Crystal	Space group	System	Theory	Result	measured
NbOCl$_2$F	No. 63	-	hybrid DFT (HSE06)	calculated minimum direct energy gap 2.68 eV	-
Ba3PN	P63/mmc	-	r2SCAN+rVV10	E$_f$ -0.98 eV per atom	-
Ge in Si(001) at +1.5% strain under Br at Δμ = −0.9 eV	-	-	VASP (PBE)	clearing chemical potential -0.963 eV; distance to the nearest boundary in the phase diagram 0.020 eV; energy change upon segregation ΔE$_{seg}$ -0.317 eV	-
LaRhPb	No. 189	-	DFT (r2SCAN)	magnetization M 0.00 μB per atom	-
Lu3Ta13Rh4	P4/mmm	(001) surface	DFT (r2SCAN)	surface energy γ 1.85 J/m2	-
Th27As2O51	I-4m2	-	DFT (r2SCAN)	calculated bandgap 2.78 eV	-
LiNbO3-type ZnSnO3	R3c	-	r2SCAN+rVV10	E$_f$ -1.81 eV per atom	-
Sc$_2$O$_2$IBr	No. 12	(100) face	HSE06, with the vacuum from r2SCAN+rVV10	HSE06 E$_{vac}$ − E$_{VBM}$ at the most stable surface 6.98 eV; electron affinity χ calculated with HSE06 3.22 eV	-
Rh3Si2Te4	Pbca	-	r2SCAN+rVV10	D$_{calc}$ 8.00 g cm⁻³; ΔE vs. competing phases 151 meV atom⁻¹; atomisation energy per atom 4.52 eV per atom; density of states at the Fermi level 0.55 per eV per atom	-
three-coordinate oxygen vacancy neighboring scandium and strontium in HfO$_2$ at a relative chemical potential Δμ(O) of −1 eV	-	-	hybrid DFT (HSE06)	first-electron thermal trap depth below the CBM 0.915 eV; ionic relaxation energy for the first excess electron 1.18 eV; E$_{bind}$ 2.89 eV	-
WSeS	No. 164	-	hybrid DFT (HSE06)	calculated minimum direct energy gap 2.10 eV	WSeS (alloy, P63/mmc): optical gap = 1.77 eV (1 layer, micro-photoluminescence peak)
positive charge carrier (hole) in MgO subjected to +1.3% and 0% strains	-	-	VASP (tuned hybrid, single points)	hopping barrier 0.183 eV	-